Calculated properties

LDA run on trigonal InGaSe₂ (#164), nanosheet, 1-layer slab finished: theoretical band gap = 1.50 eV
RPBE run on monoclinic MgZn₃O₄ (#8), (010) face, d_slab = 4.9 Å finished: theoretical band gap = 2.21 eV; vs expt.: MgZn3O4 (alloy, P63mc): band gap = 3.83 eV (film, optical absorption)
LDA run on rock-salt PbTe (Fm-3m), (001) surface, 13.1 Å film finished: theoretical band gap = 1.03 eV; vs expt.: bulk PbTe (Fm-3m): band gap = 0.29 eV (bulk)
PBE run on monoclinic MoSTe (#8), nanosheet, 2L finished: theoretical band gap = 0.88 eV
HSE06@PBE run on hexagonal WS₂ (#194), nanosheet, 5L finished: theoretical band gap = 1.46 eV; vs expt.: WS2 (monolayer, P63/mmc): band gap = 2.41 eV (monolayer, 20 K, reflectance contrast spectroscopy)
PBEsol run on rhombohedral Cd₄HgSSe₄ (#160) (remark: doubtful: the gap is so narrow that the bands may be crossed or inverted) finished: theoretical band gap = 0.03 eV
PBE0@PBE run on monoclinic Zr₂Se₃S (#8), nanosheet, 1-layer slab finished: theoretical band gap = 1.96 eV
PBE run on hexagonal La₂O₃ (#164), (001) face, d_slab = 12.1 Å finished: theoretical band gap = 4.07 eV; vs expt.: bulk La2O3 (P-3m1): band gap = 6.0 eV (indirect, approximate)
HSE06@PBE run on 3C-SiC (F-43m), (110) surface, 12.4 Å film, hydrogen-capped finished: theoretical band gap = 2.75 eV; vs expt.: bulk SiC (β (cubic, 3C), F-43m): band gap = 2.3 eV
HSE06@PBE run on trigonal CaGaGeH (#156) finished: theoretical band gap = 0.96 eV
HSE06+D3(BJ) run on monoclinic Nb₂S₅ (#5), (100) face, d_slab = 7.8 Å finished: theoretical band gap = 1.82 eV
HSE06@PBE run on rhombohedral Al₂O₃ (#148), (11-20) face, d_slab = 4.8 Å finished: theoretical band gap = 5.23 eV; vs expt.: bulk Al2O3 (α, R-3c): band gap = 8.7 eV (single crystal)
HSE06@PBE run on InP, (110) face, d_slab = 16.6 Å finished: theoretical band gap = 1.65 eV; vs expt.: bulk InP (F-43m): band gap = 1.29 eV (298 K)
PBEsol run on rhombohedral AlB₃P₂As₂ (#160) (remark: doubtful: the gap is so narrow that the bands may be crossed or inverted) finished: theoretical band gap = 0.13 eV
optB88-vdW run on monoclinic In₃GaTeSe₃ (#8) finished: theoretical band gap = 0.27 eV
LDA run on orthorhombic Pd₂SeO (#69) finished: theoretical band gap = 0.00 eV
PW91 run on hexagonal ZrTiN₂ (#187) finished: theoretical band gap = 0.00 eV
RPBE run on rhombohedral V₂O₃, (0001) face, d_slab = 7.1 Å finished: theoretical band gap = 0.00 eV; vs expt.: bulk V2O3 (phase not stated): band gap = 0.6 eV (approximate, insulating phase below about 150 K)
LAK run on rhombohedral LaAlO3 (R-3c) finished: theoretical band gap = 4.50 eV; vs expt.: band gap = 5.6 eV (perovskite)
PBE+D3(BJ) run on rhombohedral MgZnO₂ (#166) finished: theoretical band gap = 2.41 eV; vs expt.: Mg0.5Zn0.5O (alloy): band gap = 4.5 eV (film, metastable solid solution)
r2SCAN+D3(BJ)-ATM run on rhombohedral Li₂TaNbO₆ (#148), (11-20) face, d_slab = 5.2 Å (remark: doubtful: the cells may differ in a second way, such as a distortion that only some of them made, so their differences needn't come from the stated change) finished: theoretical band gap = 3.85 eV
PBE+D3(BJ) run on hexagonal GaTe, nanosheet, 2L finished: theoretical band gap = 0.83 eV; vs expt.: GaTe (P63/mmc): smallest direct gap = 1.45 eV (film, optical transmission)
r2SCAN run on Pb₂Ge₂SSe₂Te, nanosheet finished: theoretical band gap = 1.42 eV
PBE0@PBE run on tetragonal PbSnSe₂ (#129), (100) face, d_slab = 4.3 Å finished: theoretical band gap = 2.54 eV